DFT results

With HSE06, we obtain for BaZrGe3O9 (P-6c2) a computed minimum vertical gap between the valence and conduction bands of 5.67 eV and a computed E_gap with SO coupling of 5.55 eV.

Calculations on AlSiCN (P3m1) with HSE06 yield a computed minimum vertical gap between the valence and conduction bands of 4.93 eV.

Calculations on double perovskite Sr2ScTaO6 (No. 14) with HSE06 yield a computed minimum vertical gap between the valence and conduction bands of 5.16 eV.

Calculations on K3Cu3W2S7 (P21) with HSE06 yield a computed minimum vertical gap between the valence and conduction bands of 0.41 eV and a computed E_gap with SO coupling of 0.35 eV.

With HSE06, we obtain for CsBa2BiI2 (No. 164) a computed minimum vertical gap between the valence and conduction bands of 1.65 eV and a computed E_gap with SO coupling of 1.15 eV.

Calculations on β-TeO2 (Pbca) with HSE06 yield a computed minimum vertical gap between the valence and conduction bands of 3.33 eV. Experimentally, it has an optical gap of 3.7 eV (optical absorption).

With HSE06, we obtain for Cu3VO4 (No. 121) a computed minimum vertical gap between the valence and conduction bands of 2.00 eV. Measurements on Cu3VO4 (I-42m) find an optical gap of 1.17 eV (roughly, at an unstated temperature, by diffuse reflectance, on a powder).

Calculations on K2CuAs (No. 63) with HSE06 yield a computed minimum vertical gap between the valence and conduction bands of 2.02 eV and a computed E_gap with SO coupling of 1.87 eV.

With HSE06, we obtain for IrSiS (P21/c) a computed minimum vertical gap between the valence and conduction bands of 1.55 eV and a computed E_gap with SO coupling of 0.46 eV.

With HSE06, we obtain for GaSb a computed minimum vertical gap between the valence and conduction bands of 0.75 eV, a computed E_gap with SO coupling of 0.51 eV, a density of 5.50 g cm⁻³ and a formation energy ΔEcp relative to the most competing phases of -252 meV per atom. As measured, it has a band gap of 0.7 eV (cubic, 300 K), a band gap of 0.73 eV (zincblende, 300 K) and a density of 5610 kg/m³ (zincblende, 298 K).

Calculations on orthorhombic SiS2 with HSE06 yield a computed minimum vertical gap between the valence and conduction bands of 4.23 eV.

Calculations on Hf2SnO5 (No. 14) with HSE06 yield a computed minimum vertical gap between the valence and conduction bands of 3.32 eV and a computed E_gap with SO coupling of 3.07 eV.